Calculated properties

* CaMgSi [Pnma]: MS2 atomic volume 22.6 Å³/atom [measured: volume = 22.68 Å³/atom (100 K, diffraction)]
* orthorhombic CsErZnSe3 [Cmcm, orthorhombic]: PBE atomic volume 30.8 Å³/atom [measured: volume = 29.45 Å³/atom (153 K, diffraction)]
* triclinic AgPd(IO3)3 [P-1, triclinic]: vdW-DF2 atomic volume 17.3 Å³/atom [measured: volume = 15.61 Å³/atom (173 K, diffraction)]
* monoclinic Na2In2GeSe6 [Cc, monoclinic]: HSEsol atomic volume 28.5 Å³/atom [measured: volume = 28.33 Å³/atom (293 K, diffraction)]
* trigonal rubidium iron molybdate [P-3m1, trigonal]: rVV10 atomic volume 17.6 Å³/atom
* wurtzite cadmium sulfide [P6_3mc, hexagonal]: HSE06+D3 atomic volume 24.5 Å³/atom [measured: volume = 25.12 Å³/atom (diffraction)]
* monoclinic CaSi2O5: MS2 atomic volume 10.0 Å³/atom [measured: volume = 10.00 Å³/atom (diffraction)]
* tetragonal Zn3P2S8 [P-4n2, tetragonal]: AM05 atomic volume 21.2 Å³/atom [measured: volume = 21.31 Å³/atom (diffraction)]
* hexagonal Laves phase GdRu2: r2SCAN+D3 atomic volume 17.6 Å³/atom
* LuNi [Pnma]: MS2 atomic volume 18.1 Å³/atom
* orthorhombic indium(III) telluride [Imm2, orthorhombic]: r2SCAN+D3 atomic volume 36.2 Å³/atom [measured: In2Te3 (F-43m): volume = 35.18 Å³/atom (diffraction)]
* cubic TmIn3 [Pm-3m, cubic]: r2SCAN atomic volume 23.9 Å³/atom [measured: volume = 23.53 Å³/atom (diffraction)]
* triclinic Rb2In2(Te4O10)(TeO3)2 [P-1, triclinic]: PBE atomic volume 18.6 Å³/atom [measured: volume = 17.27 Å³/atom (298 K, diffraction)]
* Rh2VSn [I4/mmm]: optB88-vdW atomic volume 15.4 Å³/atom [measured: volume = 15.04 Å³/atom (diffraction)]
* CrB-type scandium monosilicide [Cmcm, orthorhombic]: r2SCAN0 atomic volume 17.9 Å³/atom
* MnWO4 [P2/c]: LAK atomic volume 11.7 Å³/atom [measured: volume = 11.58 Å³/atom (diffraction)]
* CsInTe2 [C2/c]: rVV10 (remark: it relaxed far from the starting structure) atomic volume 43.8 Å³/atom [measured: volume = 42.56 Å³/atom (293 K, diffraction)]
* CoSb3 [Im-3]: PBE+U atomic volume 23.6 Å³/atom [measured: volume = 23.05 Å³/atom (diffraction)]
* tetragonal Hf3Si2 [P4/mbm, tetragonal]: LAK atomic volume 18.4 Å³/atom
* rock salt tin telluride [Fm-3m, cubic]: optB88-vdW atomic volume 33.0 Å³/atom [measured: volume = 31.11 Å³/atom (diffraction)]
* Li2ZrF6 [P-31m]: r2SCAN+rVV10 atomic volume 10.8 Å³/atom [measured: volume = 11.12 Å³/atom (diffraction)]
* cubic CeRu4P12 [Im-3, cubic]: PBEsol atomic volume 15.1 Å³/atom
* EuGe2-type strontium digermanide: PBE+D3 atomic volume 24.9 Å³/atom [measured: volume = 25.11 Å³/atom (diffraction)]
* monoclinic dithallium tritelluride [Cc, monoclinic]: r2SCAN atomic volume 36.5 Å³/atom [measured: volume = 32.91 Å³/atom (diffraction)]
* monoclinic potassium chlorate [P2_1/m, monoclinic]: HSE06 atomic volume 18.2 Å³/atom [measured: volume = 17.05 Å³/atom (diffraction)]
* tetragonal LaC2 [I4/mmm]: RPBE atomic volume 17.6 Å³/atom [measured: volume = 16.95 Å³/atom (diffraction)]
* orthorhombic cesium sulfate [Pnma, orthorhombic]: revPBE+D3 atomic volume 21.3 Å³/atom [measured: volume = 20.00 Å³/atom (diffraction)]
* CsErZnTe3 [Cmcm]: revPBE atomic volume 39.3 Å³/atom [measured: volume = 35.01 Å³/atom (153 K, diffraction)]
* orthorhombic chromium(III) oxychloride [Pmmn, orthorhombic]: PBEsol atomic volume 16.4 Å³/atom
* LaPt [Cmcm]: MACE-MPA-0 (a learned potential that was trained on PBE), at its own relaxed structure and not DFT's atomic volume 25.6 Å³/atom
* orthorhombic thorium monosilicide [Pnma, orthorhombic]: BLYP atomic volume 25.9 Å³/atom [measured: volume = 24.08 Å³/atom (diffraction)]
* wurtzite CdSe [P63mc]: OFR2 atomic volume 28.1 Å³/atom [measured: volume = 28.05 Å³/atom (diffraction)]